Calculated properties

crystal & symmetry & system & functional & remark & result & measured \\
\hline
SnGeSiO6 & P2 & - & GGA-PBE & - & volume 18 Å³/atom & - \\
δ-LiV$_2$O$_5$ & Cmcm & - & DFT-LDA & - & volume 12 Å³/atom & volume 12.53 Å³/atom (diffraction) \\
Al1 Ga1 P1 Sb1 & P3m1 & - & PBE+D3 & without LO-TO splitting & highest zone-center phonon frequency 377 cm-1 & - \\
FeB & Pnma & -4.5% uniaxial strain along [100] & GGA-PBEsol & - & volume 8 Å³/atom & unstrained FeB (Pnma): volume 8.23 Å³/atom (300 K, diffraction) \\
Ga3 In1 S2 Se2 & P3m1 & -1.5% biaxial strain parallel to (0001) & PBE+D3(BJ) & - & energy relative to the unstrained cell 4.105 meV/atom; mean in-plane stress, positive in tension -1.754 GPa & - \\
Si5C4Ge & I-4 & - & GGA-PBEsol & doubtful & mean electron effective mass 0.24 m_e & - \\
Co4 Mn1 P4 W3 & Pm & (010)-plane biaxial strain: +1.6%, cell clamped out of plane & GGA-PBEsol & doubtful & energy relative to the unstrained cell 8.749 meV/atom; mean in-plane stress, positive in tension 8.505 GPa & - \\
Ga2 In1 P3 & P3m1 & (11-20)-plane biaxial strain: -3.6%, cell clamped out of plane & GW (G₀W₀@LDA) & - & computed band gap 1.6 eV & - \\